Calculated properties

At the DFT (r2SCAN) level, ZnSnTcN3 (#21) shows a magnetic moment of 0.0 μB/atom. At the DFT (r2SCAN) level, CoNi4 (#87) shows an atomic volume of 11 A^3/atom. According to strained cells' levels (r²SCAN, without spin-orbit coupling), MoTe2 (#194) has a hole deformation potential of 4.3 eV. At the r²SCAN+rVV10 level, the (01-18) surface of AgGe2SbTe4 (R3m) (remark: may be polar) shows a specific surface energy of 0.5 J m-2. At the fully quasi-harmonic phonons in HSE06 (with r²SCAN's k-mesh correction) level, Sc2Si2O7 (#14) shows a directionally averaged coefficient of linear thermal expansion at 300 K from HSE06 within the full quasiharmonic approximation of 3.7 ×10⁻⁶ K⁻¹. Experiment gives Sc2Si2O7 (C2/m) a linear thermal expansion coefficient of 5.37 10⁻⁶/K (ceramic, 298 to 1723 K). At the DFT (r2SCAN) level, Ag2Pd3O9 (#71) shows a ρ_calc of 7.01 g/cm³, a formation energy ΔEcp relative to the most competing phases of 173 meV per atom, a cohesive energy of 3.32 eV/atom and an electronic DOS g(EF) of 0.25 per eV per atom. At the r²SCAN+rVV10 level, ordered Mg0.75Cd0.25Sb (#4) shows a ρ_calc of 4.91 g/cm³, a formation energy ΔEcp relative to the most competing phases of 36 meV per atom and a cohesive energy of 2.54 eV/atom. According to r²SCAN+rVV10, V2O5 (#85) has a calculated energy band gap of 1.5 eV. As measured, V2O5 (orthorhombic layered (Pmmn)) has an optical gap of 2.24 eV (optical transmission). At the r²SCAN+rVV10 level, InBP2 (#122) shows an atomic volume of 17 A^3/atom. At the DFT (r2SCAN) level, the (20-21) surface of Re2OsC (P-6m2) shows a specific surface energy of 3.8 J m-2. According to DFT (r2SCAN), CaHf2Sn4 (#139) has a ρ_calc of 8.53 g/cm³, a formation energy ΔEcp relative to the most competing phases of 158 meV per atom, a cohesive energy of 4.28 eV/atom and an electronic DOS g(EF) of 0.51 per eV per atom. At the DFT (r2SCAN) level, wurtzite Ge0.5Si0.5 (#186) shows a modulus of rigidity of 64 GPa and a tensile modulus of 152 GPa. According to DFT (r2SCAN), Hf2Nb3Cu2 (#139) has a formation energy per atom of -0.1 eV/atom. At the r²SCAN+rVV10 level, La3Sn (#221) shows a formation energy per atom of -0.6 eV/atom. According to G0W0 from r²SCAN, Y3O2Cl (P63/mmc) (start: r²SCAN) has an inelastic lifetime τ of 2 eV electrons in the G0W0 approximation of 5.0 fs, a G0W0 electron inelastic mean free path at 2 eV of 1.7 nm, a hot-hole lifetime at 2 eV (G0W0) of 1.9 fs, an inelastic mean free path (IMFP) of 2 eV holes from G₀W₀ of 0.6 nm and a G0W0 electron inelastic mean free path at 5 eV of 0.4 nm. At the Boltzmann equation in r²SCAN+rVV10 level, BaAu2SnS4 (#23) shows a r2SCAN BTE coherent share of κ_lat at 300 K of 6.69 %, an anisotropy factor κ_lat(max)/κ_lat(min) at T = 300 K from the BTE with the r2SCAN meta-GGA of 2.60, a lowest directional κL at 300 K (r2SCAN, phonon BTE) of 0.65 W m-1 K-1, a mean relative spectral width of the phonon modes at 300 K from Boltzmann transport theory at the r²SCAN level of 2.88 % and a directionally averaged lattice thermal conductivity κL at 300 K from the r2SCAN phonon BTE of 1.21 W m-1 K-1.